At the GGA-PBEsol level, Ag1 Au3 Pd6 Sn2 [Cm] shows an atomic volume of 16 A^3/atom.

At the r²SCAN level, Al1 Sc6 Sn1 [P4/mmm] shows a resistivity ρ at 300 K of 99 μΩ-cm.

At the r2SCAN+D3(BJ) level, C4 N6 [Cmce] (under 2 GPa pressure) (remark: without LO-TO splitting) shows a highest Γ-point phonon frequency of 2354 cm-1.

At the AK13 level, O3 Sr1 Zn2 [Immm] shows an electron effective mass m* of 0.37 m_e.

At the GGA-PBEsol level, Co2 Fe1 Ta2 V1 [C2/m] shows a density of states N(E) averaged over approximately E_F ± 0.4 eV of 1.139 states/eV per atom, a VRH shear modulus G of 124.5 GPa, a VRH Young's modulus of 322.5 GPa, a max. Γ phonon freq. (computed cell) of 343.8 cm-1, an energy relative to the composition-weighted average of Ta2VFe3 and Ta2VCo3 in their R-3m forms of -2.189 meV per atom and a ν_H of 0.295.

At the BEEF-vdW level, antiperovskite Mn3PtN [Pm-3m] (remark: not the ground state) shows an atomic volume of 13 A^3/atom. Measurements on it find a volume of 12.53 Å³/atom (diffraction).

At the r²SCAN level, Mg1 Se6 Te1 Zn6 [R3m] shows an electron effective mass m* of 0.13 m_e.

According to MS0, H6 Na2 Pd1 [Fm-3m] (+2% axial strain in the [001] direction) has an atomic volume of 11 A^3/atom.

At the PBEsol+U level, Ag1 Cu1 Fr2 O4 [Amm2] (remark: doubtful) shows a static dielectric constant ε_0 of 8.

At the SevenNet-l3i5 (machine-learned potential) level, Ag1 F5 Rb2 [P4/mmm] shows a VRH shear modulus G of 6.52 GPa, a VRH Young's modulus of 17.32 GPa, an elastic modulus C11 of 25.01 GPa, an elastic modulus C12 of 5.04 GPa, an elastic modulus C13 of 13.42 GPa and an elastic modulus C33 of 54.77 GPa.

According to r²SCAN, Ag3 Au1 Ba2 Bi4 Ca2 [Cm] (remark: doubtful: it includes the strain energy of another functional's geometry) has a formation energy of -0.7 eV per atom.

At the MACE-MPA-0 (machine-learned potential) level, Nb1 Ru3 Si4 [R3] shows an elastic modulus C44 of 82.99 GPa, a ν_H of 0.296, a longitudinal wave velocity of the polycrystalline aggregate of 6.700 km/s, a polycrystalline shear wave velocity of 3.604 km/s and a θ_D from the mean sound velocity of 500.1 K.

At the GGA-PBEsol level, Ga1 Ge1 In1 Te3 [P3m1] shows a bulk modulus K of 50 GPa.

At the LDA level, Al1 Ir1 Li1 Ta1 [F-43m] shows a min. optical phonon freq. at Γ (imag. as negative) of 176.2 cm-1 and a birefringence (n_e − n_o) of 0.000.

According to GGA-PBEsol, TaNb2Cr2Mo [Cmmm] has an atomic volume of 15 A^3/atom.

According to optPBE-vdW, As2 Hf1 Sn2 Zr1 [P4mm] has a formation energy of -0.5 eV per atom.

According to GGA-PBEsol, rock-salt TiN [Fm-3m] (+1.5% biaxial strain in the (001) plane) has a product of resistivity and electron mean free path in the ab plane of 6.120 10⁻¹⁶ Ω m², a c-axis resistivity scaling figure of merit (ρ_0λ) of 5.928 10⁻¹⁶ Ω m², an E_strained − E_unstrained of 9.160 meV per atom and an average in-plane stress (tensile positive) of 10.01 GPa.

According to r²SCAN, Sc2AlGaN4 [R3m] has a calculated direct band gap of 1.858 eV.

At the r²SCAN level, Cu2 Ga2 S1 Te3 [C2] shows a calculated electronic band gap of 0.8 eV.

At the HSE06 level, Li3 Na3 Po2 Te1 [Imm2] (uniaxial strain ∥ [001]: +2.25%, transverse dimensions constant) shows a calculated electronic band gap of 2.4 eV.

At the r²SCAN level, Fe2 Ga1 Y2 [Immm] shows an atomic volume of 20 A^3/atom.

According to GGA-PBEsol, ZrNbAs2 [P-6m2] has an elastic modulus C33 of 216.4 GPa, an elastic modulus C44 of 128.5 GPa, a ν_H of 0.296, a longitudinal wave velocity of the polycrystalline aggregate of 5.636 km/s, a polycrystalline shear wave velocity of 3.034 km/s and a θ_D from the mean sound velocity of 379.6 K.

At the SCAN+rVV10 level, Al3 Ga1 O4 [P1] (+1.2% axial strain in the [001] direction) shows an E_strained − E_unstrained of 0.861 meV per atom and a uniaxial stress (tension positive) of 1.714 GPa.

According to HSE06, Al1 Cs1 S1 Se1 [Ama2] (+1% axial strain in the [001] direction) has a calculated electronic band gap of 3.9 eV.